{"compound": "TaLaO4", "space_group": "Pbca", "system": "-2.4% equibiaxial strain in (001)", "method": "HSE06", "longest Ta–neighbour distance in the first coordination sphere [angstrom]": 2.024, "strain component in the direction normal to (001) [%]": 2.625}
{"compound": "Mg3Al2P4", "space_group": "C2/c", "system": "at 3 GPa", "method": "HSE06", "calculated smallest direct gap [eV]": 2.110, "50th-percentile optical transition energy [eV]": 5.423}
{"compound": "α-MoB2", "space_group": "P6/mmm", "method": "WC", "N(E) within ~0.2 eV of EF [states/eV per atom]": 0.492, "Fermi velocity averaged over the Fermi surface [10⁵ m/s]": 6.385}
{"compound": "As4Se2S3", "space_group": "C2/c", "method": "r2SCAN+D3(BJ)", "shortest Se–X distance (X in the first shell) [angstrom]": 2.361, "longest Se–neighbour distance in the first coordination sphere [angstrom]": 2.465}
{"compound": "beta-GaTe", "method": "r2SCAN+D3(BJ)", "lattice parameter a [angstrom]": 4.068, "c-axis lattice parameter [angstrom]": 16.98, "density ρ [g/cm3]": 5.386, "mean nearest-neighbour distance [angstrom]": 2.545, "shortest Te–X distance (X in the first shell) [angstrom]": 2.665, "longest Te–neighbour distance in the first coordination sphere [angstrom]": 2.665, "experimental value": "a = 4.06, c = 16.96 Å (GaS type); GaTe (monoclinic, C2/m): density 5.44 g/cm³"}
{"compound": "CuCl2", "system": "isolated sheet, uniaxial ΔL/L0 = +2.4% along the in-plane direction orthogonal to a shortest lattice vector", "method": "r2SCAN", "transverse in-plane strain ε_trans [%]": -0.186}
{"compound": "MgCd3Zn6S10", "space_group": "Pm", "method": "BLYP", "remark": "doubtful: it includes the strain energy of another functional's geometry", "ΔEf [eV/atom]": -0.8}
{"compound": "Al4CoSc2Ge2", "space_group": "I4/mmm", "system": "-3.6% equibiaxial strain in (100)", "method": "r2SCAN-L", "N(E) within ~0.2 eV of EF [states/eV per atom]": 0.273}
{"compound": "Ti5Pt4Al", "space_group": "P4/mmm", "method": "r2SCAN+rVV10", "N(E) within ~0.2 eV of EF [states/eV per atom]": 1.053}
{"compound": "Al3PAs2", "space_group": "I-4m2", "method": "HSE06", "calculated smallest direct gap [eV]": 2.537, "hole effective mass mh* harmonically averaged over directions [m_0]": 0.284}
{"compound": "CsLi2AsI6", "space_group": "R-3", "method": "r2SCAN", "Debye temperature from elastic constants [K]": 114.5}
{"compound": "Pt7Co2", "space_group": "P-31m", "method": "PBEsol", "ΔEf [eV/atom]": 0.0}
{"compound": "MgNi2Al", "space_group": "Fm-3m", "method": "PBEsol+DMFT", "highest long-lived on-site d-electron moment in the paramagnetic (PM) phase [Bohr magnetons]": 0.072, "largest instantaneous d-electron local moment [Bohr magnetons]": 0.914, "quasiparticle mass renormalisation": 1.244}
{"compound": "Bi2SrO6", "space_group": "P-31m", "method": "PBEsol", "V/N [Å^3/atom]": 16, "experimental value": "volume 15.77 Å³/atom (diffraction)"}
{"compound": "WTiNa2N4", "space_group": "I-4", "method": "PBEsol", "static dielectric constant ε0": 13}
{"compound": "MnPd8", "space_group": "I4/mmm", "system": "FM spin arrangement", "method": "PBEsol", "lattice parameter a [angstrom]": 8.202, "c-axis lattice parameter [angstrom]": 3.863, "density ρ [g/cm3]": 11.58, "mean nearest-neighbour distance [angstrom]": 2.707}
{"compound": "Cd4TaNbO9", "space_group": "P3c1", "method": "DD-r2SCANH", "calculated VBM–CBM gap [eV]": 4.4}
{"compound": "87R-SiC", "method": "PBEsol", "remark": "without LO-TO splitting", "highest-frequency Γ mode without LO–TO splitting [cm^-1]": 948, "experimental value": "SiC (3-layer polytype, F-43m): highest zone-centre phonon 795 cm⁻¹ (Raman)"}
{"compound": "Y3Sb2Se", "space_group": "Immm", "method": "r2SCAN", "incompressibility [GPa]": 69}
{"compound": "SrIn2SnO6", "space_group": "R-3", "method": "HSE06", "lattice parameter a [angstrom]": 5.530, "c-axis lattice parameter [angstrom]": 17.65, "density ρ [g/cm3]": 5.671, "mean nearest-neighbour distance [angstrom]": 2.143, "shortest Sr–X distance (X in the first shell) [angstrom]": 2.561, "longest Sr–neighbour distance in the first coordination sphere [angstrom]": 2.561}
{"compound": "SnZnCu2Se4", "space_group": "I-42m", "method": "PET-OMat-S (machine-learned potential)", "ΔEf [eV/atom]": -0.4, "experimental value": "SnZnCu2Se4 (I-4): formation enthalpy -0.50773 eV/atom (298 K, calorimetry from elements)"}
{"compound": "N", "space_group": "R-3c", "method": "rev-vdW-DF2", "V/N [Å^3/atom]": 20}
{"compound": "SnMo2ZrSe8", "space_group": "P2/m", "method": "HSE06", "calculated VBM–CBM gap [eV]": 0.0}
{"compound": "fergusonite NbLuO4", "system": "-2% axial strain in the [010] direction", "method": "HSE06", "longest O–neighbour distance in the first coordination sphere [angstrom]": 1.912, "average Poisson strain [%]": 0.410}
{"compound": "RhPtMg4", "space_group": "Cmmm", "method": "vdW-DF3-opt2", "ΔEf [eV/atom]": -0.5}
{"compound": "C6H18SSi2", "space_group": "C2/c", "system": "at 6 GPa", "method": "r2SCAN+rVV10", "remark": "doubtful", "hole effective mass mh* harmonically averaged over directions [m_0]": 2.773}
{"compound": "U2NBiTe2", "space_group": "P-4m2", "method": "rVV10", "ΔEf [eV/atom]": -0.1}
{"compound": "Zr4GeCdC2", "space_group": "P-6m2", "method": "rSCAN", "remark": "doubtful: it includes the strain energy of another functional's geometry", "ΔEf [eV/atom]": -0.8}
{"compound": "BiAuCs2", "space_group": "Cmcm", "system": "+1.5% equibiaxial strain in (100)", "method": "HSE06", "me* [m_0]": 0.22}
{"compound": "CuNpPO", "space_group": "P4/nmm", "system": "+2.4% axial strain in the [001] direction", "method": "PBEsol", "net magnetization [μ_B/atom]": 0.8}
{"compound": "Ag3P11", "space_group": "Cm", "system": "-1.5% biaxial strain in the (001) plane", "method": "SCAN", "me* [m_0]": 0.48}
{"compound": "BiAg6Au2", "space_group": "Immm", "system": "+1.5% shear deformation between [100] and [001]", "method": "PBEsol", "remark": "doubtful", "N(E) within ~0.2 eV of EF [states/eV per atom]": 0.250}